formula & symmetry & system & functional & remark & result & measured \\
\hline
tetragonal Zr$_2$HfNbSi$_4$Bi$_4$ & #107 & - & GGA-PBEsol & - & formation energy -0.43 eV/atom & - \\
rhombohedral Pd$_2$Se$_3$(0001) slab & #167 & film thickness 10.9 Å & r²SCAN & - & work function 5.33 eV & - \\
hexagonal AlCu$_3$Nb$_2$(10$\bar{1}$0) slab & #194 & film thickness 12.8 Å & r²SCAN & - & density of states within about 0.2 eV of the Fermi level 0.736 states/eV per atom; largest spin moment on one atom 0.515 μB & - \\
trigonal Nb$_2$TaCN$_2$ & #156 & Se-on-C substitution (site 1 of 2), 1 out of 8 & GGA-PBEsol & - & substitution energy 4.27 eV & - \\
δ-AuSn & P63/mmc & Cr substituting for Au, 1 in 16 & r2SCAN+rVV10 & doubtful: it includes the strain energy of another functional's geometry & substitution energy 0.57 eV & - \\
monoclinic PtSn$_3$S$_5$Te$_3$ & #8 & Bi-on-Sn substitution (site 1 of 3), 1 out of 6 & HISS & - & density of states within about 0.4 eV of the Fermi level 0.180 states/eV per atom & - \\
orthorhombic Pd$_2$Ca$_5$Ge & #69 & neutral missing Pd atom (site 2 of 2), supercell size: 32 atoms, reference: pure elements & GGA-PBEsol & doubtful: a label or description may not fit the structure that was computed & formation energy 1.70 eV & - \\
Ag2HgGeSe3Te & Cm & - & HSE12 & - & calculated smallest direct gap 0.647 eV & - \\
1T-PtS$_2$ & - & Fe-on-Pt substitution, x_Fe = 11.1% & r2SCAN+rVV10 & doubtful: the moment doesn't fit the electron count, so bands are partly filled on this k-mesh & net spin moment of the cell 1.482 μB; largest spin moment on one atom 1.398 μB & - \\
tetragonal Au$_4$Fe & #139 & - & PET-OMat-S (machine-learned potential) & - & elastic constant C44 23.90 GPa; Poisson's ratio (Hill average) 0.430; longitudinal speed of sound in a polycrystal 3.104 km/s; transverse speed of sound in a polycrystal 1.089 km/s; elastic Debye temperature 143.6 K & - \\
GeAsSe & C2/m & - & PET-OMAD-S+D3(BJ) (machine-learned potential) & without LO-TO splitting & highest zone-center phonon 302 cm-1 & - \\
orthorhombic ZnCu$_2$Y(100) slab & #62 & film thickness 6.8 Å & r²SCAN & - & surface energy 1.48 J/m2 & - \\
rhombohedral SrCsBr$_3$(11$\bar{2}$0) slab & #161 & film thickness 16.7 Å & PBEsol+D3(BJ) & - & ionization potential 6.39 eV & - \\
orthorhombic CuBa$_2$O$_3$ & #71 & Sn-on-Cu substitution, 1 out of 5 & rMS-RPBEl & doubtful: it includes the strain energy of another functional's geometry & substitution energy -0.23 eV & - \\
rhombohedral WMn$_3$O$_6$ & #146 & neutral missing Mn atom (site 1 of 3), periodic cell with 40 atoms & r²SCAN & - & net spin moment of the cell 23 μB; largest spin moment on one atom 4.308 μB & - \\
chalcopyrite GaCuTe$_2$ & - & biaxially strained by +2% in the (001) plane & GGA-PBEsol & - & lattice constant a 6.104 Å; lattice constant c 11.68 Å & unstrained GaCuTe2 (chalcopyrite, I-42d): a = 6.013, c = 11.92 Å \\
monoclinic Sn$_2$Ni$_3$CuSb(010) slab & #8 & film thickness 9.9 Å & SevenNet-l3i5 (machine-learned potential) & - & surface energy 1.02 J/m2 & - \\
L12 Al$_3$Ti(111) slab & - & film thickness 4.6 Å & MS-PBEl & - & calculated band gap 0.00 eV & bulk Al3Ti (phase not stated): band gap = 0 eV (metallic, no gap) \\
orthorhombic Ni$_2$LaGeN(100) slab & #63 & film thickness 7.3 Å & vdW-DF-C09 & - & work function 3.45 eV & - \\
orthorhombic AlZnZr$_2$ & #38 & - & r2SCAN+rVV10+SOC & doubtful: it includes the strain energy of another functional's geometry & formation energy -0.40 eV/atom & - \\
zircon-type VLuO$_4$ & - & P-on-O substitution, 1 out of 24 & r²SCAN & - & net spin moment of the cell 1 μB; largest spin moment on one atom 0.362 μB & - \\
trigonal Ga$_4$In$_2$N$_5$As & #143 & neutral missing N atom (next to 3 Ga and 1 In), periodic cell with 36 atoms & HSE & - & calculated widest gap near the Fermi level 1.823 eV; calculated gap between filled and empty levels 0.000 eV & - \\
CoPd4Al5 & P4/mmm & (101) surface, 8.7 Å film & GGA-PBEsol & - & magnetic moment 0.02 μB/atom & - \\
rhombohedral NiFe$_3$Mn & #160 & - & MEAM (force field) & without LO-TO splitting & highest zone-center phonon 250 cm-1 & - \\
rhombohedral Sc$_4$C$_2$F & #166 & neutral missing Sc atom (6-fold site), supercell size: 28 atoms, reference: pure elements & GGA-PBEsol & - & formation energy 3.00 eV & - \\
tetragonal Al$_2$CuAu$_7$ & #139 & - & SG4 & doubtful: it includes the strain energy of another functional's geometry & formation energy -0.15 eV/atom & - \\
monoclinic GaInSe$_3$(010) slab & #9 & film thickness 17.9 Å & SOGGA & - & electron affinity 4.67 eV & - \\
monoclinic MnCaGe$_2$O$_7$ & #5 & - & DFT-LDA & - & largest spin moment on one atom 2.601 μB & - \\
Y2Se2Te & Immm & - & SCAN+rVV10 & doubtful: it includes the strain energy of another functional's geometry & formation energy -1.97 eV/atom & - \\
monoclinic Pd$_2$AsTe & #14 & - & PET-OMat-S (machine-learned potential) & - & bulk modulus 85 GPa & - \\
monoclinic W$_2$S$_3$Te & #12 & nanosheet, 2L & HSE12s & - & electron affinity 3.29 eV & - \\
monoclinic ZrS$_2$(100) slab & #11 & film thickness 9.6 Å & optB88-vdW & - & ionization potential 6.25 eV & ZrS2 (P-3m1): ionisation energy = 6.9 eV (single crystal, (001) face, photoemission threshold) \\